Q: What does r2SCAN give for TiHf2GeO8 (space group #8)?
A: The volume is 13 Å³ per atom.

Q: What does PBE+D3 give for LiGaGe-type ZnLiSb?
A: The volume is 20 Å³ per atom.

Q: What does PBEsol give for Al2GaYN4 (space group #111)?
A: The volume is 12 Å³ per atom.

Task: estimate the r2SCAN result for PbMgF6 (space group #123) (at 3 GPa).
Answer: volume 17 Å³ per atom
Experimentally, PbMgF6 (R-3) at ambient pressure has a volume of 13.88 Å³/atom (diffraction).

Q: What does PET-OMat-S (machine-learned potential) give for MnCaAsBr (space group #25) (remark: not the ground state)?
A: The volume is 25 Å³ per atom.

Q: What does MACE-MPA-0 (machine-learned potential) give for Al2FeLa3O9 (space group #65)?
A: The volume is 11 Å³ per atom.

Task: estimate the PET-MAD-S 1.6 (machine-learned potential) result for Pb4SSeTe2 (space group #25) (+0.8% (001) biaxial strain).
Answer: volume 32 Å³ per atom

Task: estimate the PBEsol result for TaBiSr2O6 (space group #38).
Answer: volume 17 Å³ per atom

Task: estimate the PET-MAD-S 1.6 (machine-learned potential) result for Hg8S2Se3Te3 (space group Pm).
Answer: volume 31 Å³ per atom

Task: estimate the PET-OMat-S (machine-learned potential) result for SiO2 (space group Pbca).
Answer: volume 8 Å³ per atom
In experiments on SiO2 (P3221), the volume is 12.54 Å³/atom (diffraction).

Q: What does PBEsol give for MoSO4 (space group #65)?
A: The volume is 11 Å³ per atom.

Task: estimate the PBEsol result for Co4NbTi (space group #216) (+3% (110) biaxial strain).
Answer: volume 12 Å³ per atom

Task: estimate the r2SCAN result for HfZrO4 (space group Pmmn).
Answer: volume 11 Å³ per atom

Q: What does PET-OMat-S (machine-learned potential) give for AlGaMnCr3 (space group #99)?
A: The volume is 12 Å³ per atom.

Task: estimate the PBEsol result for BaHfSi3O9 (space group P-6c2) (+1.6% biaxial strain in the (0001) plane).
Answer: volume 14 Å³ per atom
Experiment gives unstrained BaHfSi3O9 (P-6c2) a volume of 14.20 Å³/atom (diffraction).

Task: estimate the Stillinger-Weber (force field) result for Cd4SSe2Te (space group #156) (+1% (0001) biaxial strain).
Answer: volume 29 Å³ per atom